Relaxed structures from a DFT study of W on Ga's site in ZnInGaO4 (R3m)

They can include metastable forms and reference structures, such as a clean host or a free molecule. Learned potentials proposed many of the starting structures, and made any amorphous part.

A periodic cell (Ga8In9O36WZn9, charge +2, net moment 1 μB), relaxed in DD-RSH-CAM with forces of up to 0.34 eV/Å left:
63
Lattice="-4.966 -8.6013 0 4.966 -8.6013 0 -1.6553 -4.7785 8.5883" pbc="T T T"
Zn -1.648 -14.327 0.001
Zn -4.951 -8.608 0.007
Zn 1.654 -8.603 0.003
Zn -0.002 -5.728 0.002
O 0.037 -15.275 0.61
O -1.63 -12.405 0.598
O 1.657 -12.41 0.551
O -3.297 -9.559 0.577
O -0.001 -9.578 0.594
O 3.317 -9.579 0.593
O -1.677 -6.682 0.612
O 1.662 -6.687 0.561
O -0.007 -3.808 0.602
O 0.003 -17.221 2.51
Ga -0.074 -15.351 2.534
O -1.662 -14.339 2.507
O 1.673 -14.293 2.532
W 1.646 -12.487 2.526
Ga -1.704 -12.448 2.533
O -3.305 -11.47 2.527
O 0.07 -11.493 2.516
O 3.256 -11.504 2.523
Ga -3.299 -9.564 2.524
Ga 0.013 -9.504 2.534
Ga 3.308 -9.518 2.529
O -1.64 -8.615 2.527
O 1.662 -8.588 2.504
Ga -1.562 -6.747 2.543
Ga 1.662 -6.69 2.523
O 0.023 -5.741 2.501
Ga 0.051 -3.848 2.538
O -1.652 -18.181 4.449
O 0.04 -15.267 4.44
O -3.307 -15.287 4.467
O -4.983 -12.419 4.458
O -1.613 -12.408 4.454
O 1.657 -12.402 4.49
O -3.3 -9.555 4.462
O 0.01 -9.588 4.46
O -1.673 -6.667 4.456
In 0.01 -17.201 5.494
In -1.651 -14.326 5.512
In -3.298 -11.466 5.508
In -1.648 -8.605 5.517
In 1.656 -8.6 5.513
In 0.008 -5.732 5.541
In 1.662 -14.352 5.617
In 3.333 -11.454 5.58
In -0.019 -11.448 5.63
O -1.64 -16.244 6.541
O -3.302 -13.362 6.575
O 0.003 -13.384 6.595
O -4.95 -10.5 6.564
O -1.674 -10.499 6.602
O 1.669 -10.504 6.597
O -3.31 -7.658 6.574
O -0.004 -7.648 6.575
O -1.656 -4.769 6.6
Zn -1.703 -16.213 8.487
Zn -4.952 -10.571 8.494
Zn -3.257 -7.627 8.521
Zn -3.308 -13.38 8.562
Zn 0.003 -7.641 8.565

A periodic cell (Ga8In9O36WZn9, charge +1), relaxed in DD-RSH-CAM with forces of up to 0.11 eV/Å left:
63
Lattice="-4.966 -8.6013 0 4.966 -8.6013 0 -1.6553 -4.7785 8.5883" pbc="T T T"
O 1.644 -12.408 0.46
O 0.016 -15.283 0.592
O -1.668 -12.417 0.568
O -3.306 -9.558 0.565
O 3.304 -9.574 0.574
O -0.009 -9.541 0.558
O -1.679 -6.687 0.589
O 1.652 -6.685 0.554
O -0.023 -3.808 0.585
O 0.036 -11.471 2.423
O -0.009 -17.231 2.497
Ga -0.086 -15.361 2.531
O 1.649 -14.387 2.528
O -1.666 -14.337 2.503
W 1.66 -12.581 2.514
Ga -1.671 -12.425 2.513
O -3.309 -11.471 2.511
Ga -3.308 -9.568 2.516
Ga 0.013 -9.546 2.51
Ga 3.298 -9.543 2.529
O -1.642 -8.63 2.513
O 1.656 -8.592 2.497
Ga -1.569 -6.76 2.521
Ga 1.654 -6.687 2.515
O 0.012 -5.736 2.49
Ga 0.019 -3.826 2.524
O 3.272 -11.466 2.562
O 0.018 -15.281 4.448
O -1.619 -12.41 4.446
O -1.666 -6.673 4.442
O -1.655 -18.144 4.463
O -3.317 -15.285 4.46
O -4.969 -12.429 4.452
O 1.668 -12.387 4.543
O -3.308 -9.553 4.455
O 0.008 -9.577 4.453
In 0 -17.195 5.516
In -1.656 -14.327 5.512
In -3.301 -11.467 5.495
In 3.326 -11.454 5.546
In -1.651 -8.603 5.504
In 1.654 -8.594 5.521
In 0.001 -5.729 5.53
In 1.662 -14.336 5.592
In -0.001 -11.454 5.588
O -1.656 -16.23 6.553
O -3.306 -13.361 6.563
O -0.006 -13.387 6.586
O -4.955 -10.511 6.55
O -1.67 -10.502 6.584
O 1.666 -10.49 6.595
O -3.305 -7.647 6.557
O -0.013 -7.644 6.567
O -1.644 -4.779 6.598
Zn -1.689 -16.222 8.53
Zn -3.316 -13.379 8.549
Zn -4.966 -10.537 8.496
Zn -3.301 -7.639 8.527
Zn -0.006 -13.377 8.575
Zn -1.665 -10.505 8.574
Zn 1.653 -10.503 8.574
Zn -0.012 -7.644 8.56
Zn -1.654 -4.787 8.585

A periodic cell (Ga8In9O36WZn9, charge +1, net moment 2 μB), relaxed in DD-RSH-CAM with forces of up to 0.34 eV/Å left:
63
Lattice="-4.966 -8.6013 0 4.966 -8.6013 0 -1.6553 -4.7785 8.5883" pbc="T T T"
O 1.654 -12.421 0.449
O 0.01 -15.287 0.576
O -1.657 -12.418 0.574
O -3.304 -9.565 0.566
O -0.011 -9.559 0.572
O 3.312 -9.573 0.579
O -1.668 -6.69 0.577
O 1.653 -6.693 0.554
O -0.012 -3.816 0.58
O 0.002 -17.213 2.497
Ga -0.035 -15.324 2.521
O -1.659 -14.34 2.498
O 1.656 -14.344 2.511
Ga -1.694 -12.44 2.52
W 1.651 -12.437 2.513
O -3.309 -11.47 2.512
O 0.006 -11.471 2.471
O 3.307 -11.472 2.523
Ga -3.307 -9.561 2.516
Ga -0.003 -9.518 2.52
Ga 3.315 -9.519 2.525
O -1.652 -8.61 2.515
O 1.656 -8.595 2.496
Ga -1.617 -6.723 2.521
Ga 1.654 -6.688 2.514
O 0.006 -5.739 2.49
Ga 0.041 -3.841 2.524
O 0.01 -15.283 4.447
O -1.654 -18.169 4.454
O -3.315 -15.291 4.457
O -4.978 -12.431 4.456
O -1.63 -12.421 4.452
O -3.31 -9.563 4.455
O 0.003 -9.581 4.453
O -1.659 -6.678 4.45
O 1.655 -12.424 4.557
In 0.001 -17.2 5.509
In -1.657 -14.335 5.512
In -3.303 -11.473 5.504
In -1.653 -8.605 5.503
In 1.652 -8.603 5.512
In 0.001 -5.739 5.531
In 1.656 -14.35 5.571
In -0.013 -11.459 5.601
In 3.32 -11.462 5.573
O -1.66 -16.244 6.546
O -3.309 -13.372 6.566
O -0.014 -13.39 6.593
O -4.956 -10.514 6.555
O -1.672 -10.504 6.586
O 1.658 -10.493 6.597
O -3.305 -7.654 6.552
O -0.008 -7.654 6.568
O -1.646 -4.782 6.595
Zn -1.688 -16.228 8.513
Zn -4.964 -10.542 8.517
Zn -3.287 -7.634 8.511
Zn -3.316 -13.38 8.553
Zn -0.006 -13.387 8.579
Zn -1.663 -10.511 8.575
Zn 1.654 -10.508 8.579
Zn -0.005 -7.647 8.556
Zn -1.648 -4.785 8.581
